CsCrSe2 (R-3m) was studied in WC, where its lowest ω_opt(Γ) (< 0 if imaginary) equals 61.83 cm⁻¹.
ScBiS3 (R3c, no. 161) ((0001) plane strained biaxially by +1%) was studied in DFT-HSE06, where its theoretical band gap Eg equals 2.54 eV.
YPt2Si (P6_3/mmc, no. 194) was studied in optB88-vdW (remark: doubtful: it includes the strain energy of another functional's geometry), where its heat of formation equals -1.05 eV per atom.
Hf2Zr2NbS10 (P3m1) (at 1.5 GPa) was studied in HSE06+D3(BJ), where its near-Fermi-level density of states (DOS, window half-width ≈ 0.4 eV) equals 0.128 states/eV per atom.
InB2Al2P5 (C222_1, no. 20) was studied in DFT-HSE06, where its theoretical band gap Eg equals 1.27 eV.
Experimentally, ZrSiO4 (zircon, tetragonal, I41/amd) has a highest zone-centre phonon of 1008 cm⁻¹ (Raman spectroscopy). Within DFT-PBEsol, ZrSiO4 (Pmmm) (remark: without LO-TO splitting) is found to have a highest-frequency Γ mode without LO–TO splitting of 922 cm⁻¹.
spinel ZnGa2O4 (Fd-3m) (+0.8% uniaxial strain along [001]) was studied in DFT (LDA), where its conduction-band effective mass equals 0.24 m0.
CdPtAu6 (I4/mmm, no. 139) was studied in MS0, where its theoretical band gap Eg equals 0.00 eV.
ordered Mg0.875Cd0.125 (P-6m2, no. 187) was studied in MACE-MPA-0 (machine-learned potential), where its shear modulus (VRH average) equals 18.32 GPa, its E_Hill equals 47.39 GPa, its C11 equals 61.79 GPa, its C12 equals 27.81 GPa, its C13 equals 23.74 GPa and its C33 equals 69.93 GPa.
Within DFT-HSE06, SrAs2Se3S (P1) (P1 order with 36% unlike pairs) is found to have a relative energy vs. the P1 ordering with 54% heteroatomic pairs of 15.21 meV/atom.
Within DFT-HSE06, Ba2TiSnO6 (P4/mmm, no. 123) (applied [001]–[110] shear of +1.8%) is found to have a conduction-band effective mass of 0.38 m0.
La4Cu4O4SSe3 (P4mm, no. 99) (uniaxial ε_[110] = +1.6%, ε⊥ = 0) was studied in DFT-HSE06 (remark: doubtful: the result may have an error that comes from the set-up or the analysis), where its conduction-band effective mass equals 0.38 m0.
Within vdW-DF-cx, FeHf2Si2 (Immm, no. 71) is found to have a near-Fermi-level density of states (DOS, window half-width ≈ 0.2 eV) of 0.605 states/eV per atom.
Within DFT-PBEsol, digadolinium carbide (R-3m, no. 166) (uniaxial ε_[0001] = -3%, ε⊥ = 0) is found to have a near-Fermi-level density of states (DOS, window half-width ≈ 0.2 eV) of 0.622 states/eV per atom, a mean carrier speed at the Fermi energy of 2.974 10⁵ m/s, a DOS spin polarization near EF of -6.75 %, a maximum spin magnetic moment on a single atom of 7.085 μB, a strain energy of 4.356 meV/atom and a σ (uniaxial, tension positive) of -2.340 GPa.
ordered Mg0.5Zn0.5Se (P3m1, no. 156) (uniaxial strain ∥ [0001]: +1.5%) was studied in DFT-r2SCAN, where its conduction-band effective mass equals 0.16 m0.
Sc2Ge2O5 (P-3m1) was studied in DFT-PBEsol, where its conduction-band effective mass equals 0.57 m0.
Within DFT-r2SCAN, HfPt2Ni (I4/mmm, no. 139) is found to have a theoretical band gap Eg of 0.00 eV.
Within DFT-PBEsol, MgCd3Zn2Se6 (P3m1, no. 156) is found to have a hole effective mass mh* harmonically averaged over directions of 0.281 m0, a shear modulus (VRH average) of 17.18 GPa, an E_Hill of 46.61 GPa, a C11 of 76.19 GPa and a C12 of 43.22 GPa.
K2SI3Br3 (Fmm2) (+2.4% biaxial strain in the (001) plane, other dimensions held) was studied in DFT (LDA), where its strain energy equals 6.243 meV/atom and its average in-plane normal stress (+ tensile, − compressive) equals 1.226 GPa.
Measurements on unstrained PbSe (Fm-3m) find an electron mass of 0.07 m_e (300 K). Within rev-vdW-DF2, lead selenide (Cmcm, no. 63) (in the PbS lattice) is found to have a conduction-band effective mass of 0.16 m0.
Within BLYP, VRu2Ga (Pm-3m, no. 221) (remark: doubtful: it includes the strain energy of another functional's geometry) is found to have an E − E(Fm-3m ordering) of 36.62 meV/atom.
Fe2PtNiN (P4/mmm, no. 123) was studied in MACE-MPA-0 (machine-learned potential), where its cell volume per atom equals 11.2 A^3/atom.
Within DFT-PBEsol, ZrTaPt8 (Cmmm, no. 65) is found to have a heat of formation of -0.37 eV per atom.
Hf2Ge2TiO10 (R3m, no. 160) was studied in CHGNet 0.3.0 (machine-learned potential), where its lowest ω_opt(Γ) (< 0 if imaginary) equals -114.2 cm⁻¹.
Within DFT (LDA), VMnPd6 (P4/mmm) (at 10 GPa) is found to have a near-Fermi-level density of states (DOS, window half-width ≈ 0.2 eV) of 0.654 states/eV per atom, a DOS spin polarization near EF of 39.02 % and a maximum spin magnetic moment on a single atom of 3.736 μB.
Experimentally, LiCl (phase not stated) has a band gap of 9.4 eV (minimum gap). Within HSE06@PBE, lithium chloride (P6_3mc, no. 186) is found to have a theoretical band gap Eg of 7.30 eV.
Within PET-OMat-S (machine-learned potential), LiSmSe2 (R-3m, no. 166) is found to have a cell volume per atom of 24.4 A^3/atom.
Within DFT-HSE06, C10ZnMn2O10 (P-1, no. 2) is found to have a theoretical minimum direct band gap of 4.165 eV.
Within DFT-r2SCAN, HfTi2P4 (Immm) is found to have a cell volume per atom of 15.6 A^3/atom.
Ti6Al3C2N (P6_322, no. 182) ((0001) plane strained biaxially by +1.5%) was studied in DFT-PBEsol, where its near-Fermi-level density of states (DOS, window half-width ≈ 0.4 eV) equals 0.383 states/eV per atom, its strain energy equals 5.904 meV/atom and its average in-plane normal stress (+ tensile, − compressive) equals 4.971 GPa.
Within PET-OMat-S (machine-learned potential), Co4Ni (Immm, no. 71) ((100) plane strained biaxially by +1%) is found to have a strain energy of 2.586 meV/atom and an average in-plane normal stress (+ tensile, − compressive) of 3.782 GPa.
La8As2Sb2SeS3 (C2/m, no. 12) was studied in DFT-HSE06, where its cell volume per atom equals 29.0 A^3/atom.